Calculated properties

## Ag4O3 [I41/amd]
DFT-HSE06 results
calculated band gap: 1.21 eV

## frankdicksonite (BaF2)
DFT-HSE06 results
calculated band gap: 8.76 eV
experimental value: band gap = 10.59 eV

## Al5As3S3 [Pmm2]
an optimally tuned hybrid with spin-orbit coupling results
calculated band gap: 2.74 eV

## NaInTe2 [I4/mcm]
DFT-HSE06 results
calculated band gap: 1.41 eV

## Th2N3H [P3m1]
DFT-HSE06 results
calculated band gap: 2.50 eV

## HgP2 [P63/mmc]
r²SCANh results
calculated band gap: 0.65 eV

## matlockite (PbClF) [P4/nmm]
DFT-HSE06 results
calculated band gap: 4.52 eV
experimental value: band gap = 5.2 eV (single crystal, reflection spectroscopy)

## Cu2CdSiS4 [I-42m]
r²SCANh results
calculated band gap: 2.15 eV
experimental value: Cu2CdSiS4 (orthorhombic, Pmn21): band gap = 2.45 eV